{"formula": "orthorhombic CaGa2N2P2Si", "sg": "Fmm2", "xc": "OFR2", "average volume per atom [Å3/atom]": 15.9}
{"formula": "SrSn2S3", "sg": "I4/mmm", "xc": "MS2", "average volume per atom [Å3/atom]": 25.5}
{"formula": "Ge4S2SeTe", "sg": "I-4m2", "case": "at 1.5 GPa", "xc": "SevenNet-0 (machine-learned potential)", "average volume per atom [Å3/atom]": 22.4}
{"formula": "PbSi5C6", "sg": "P-4m2", "xc": "GFN1-xTB (tight binding)", "average volume per atom [Å3/atom]": 12.1}
{"formula": "4H-CSi", "case": "-2.4% biaxial strain in the (0001) plane", "measured": "unstrained CSi (24-layer polytype, R3m): volume = 10.37 Å³/atom (diffraction)", "xc": "EDIP (force field)", "average volume per atom [Å3/atom]": 10.0}
{"formula": "rhombohedral Al2As3BiIn2", "sg": "R3m", "xc": "MS1", "average volume per atom [Å3/atom]": 27.9}
{"formula": "tetragonal Li2S4SnZn", "sg": "I-42m", "xc": "PET-OMAD-S (machine-learned potential)", "average volume per atom [Å3/atom]": 20.7}
{"formula": "cubic Co2NbPt", "sg": "Fm-3m", "xc": "DFT-HSE06", "average volume per atom [Å3/atom]": 14.1}
{"formula": "C2F6S", "sg": "P21/m", "case": "at 2 GPa", "xc": "DFT (LDA)", "average volume per atom [Å3/atom]": 11.3}
{"formula": "V6IrGa", "sg": "Pm-3", "xc": "DFT-PBEsol", "average volume per atom [Å3/atom]": 13.2}
{"formula": "K2YBiS4", "sg": "P2/m", "case": "+1.5% uniaxial strain along [100]", "xc": "DFT-r2SCAN", "average volume per atom [Å3/atom]": 26.8}
{"formula": "monoclinic AgO3Se", "sg": "P2_1/m", "case": "+1.5% biaxial strain in the (001) plane", "xc": "DFT-r2SCAN", "average volume per atom [Å3/atom]": 12.7}
{"formula": "monoclinic AgSe", "sg": "C2/m", "xc": "AM05", "average volume per atom [Å3/atom]": 21.3}
{"formula": "monoclinic GaIn5Se6", "sg": "Cm", "xc": "rVV10", "average volume per atom [Å3/atom]": 29.5}
{"formula": "Ga2Se2S", "sg": "Cm", "case": "-4.5% biaxial strain in the (100) plane", "xc": "HSE06+D3(BJ)", "average volume per atom [Å3/atom]": 20.0}
{"formula": "rhombohedral As2Ga6InN5", "sg": "R3m", "xc": "DFT-PBEsol", "average volume per atom [Å3/atom]": 14.8}